Calculated properties

formula & symmetry & system & method & remark & cell volume per atom [Å3/atom] & measured \\
\hline
SnGe$_2$Pb$_5$ & R3m, No. 160 & - & SevenNet-l3i5 (machine-learned potential) & doubtful: it relaxed to a cell whose proportions differ from the given one's by over 8% & 37.4 & - \\
ordered Sn$_{0.125}$Si$_{0.875}$ & Pmm2, No. 25 & - & rSCAN & - & 21.7 & - \\
AlScMgO$_4$ & Imma, No. 74 & - & PET-MAD-S 1.6 (machine-learned potential) & - & 10.7 & - \\
InGa4PBi4 & R3m & - & DFT-PBEsol & - & 30.5 & - \\
AuAgCu$_{10}$ & C2/m, No. 12 & - & r2SCAN+SOC & - & 12.5 & - \\
ZnPb$_2$O$_3$ & Immm, No. 71 & - & r2SCAN+rVV10 & - & 15.3 & - \\
SnCa$_6$O$_8$ & Fm$\bar{3}$m, No. 225 & P = 1.5 GPa & rigid-ion Morse (force field) & - & 14.2 & - \\
InAg$_2$ & R3m, No. 160 & - & DFT (LDA) & - & 17.9 & - \\
Sr2CaRuS6 & I4/m & - & DFT-HSE06 & - & 22.2 & - \\
L12 PdCu3 & Pm-3m & - & DFT-HSE06 & - & 12.8 & volume 12.56 Å³/atom (diffraction) \\
Mg$_5$CdS$_5$Se & P3m1, No. 156 & - & optB86b-vdW & - & 23.8 & - \\
ordered Zn$_{1.5}$Cd$_{0.5}$AlPN$_4$ & P1, No. 1 & - & SG4 & - & 10.7 & - \\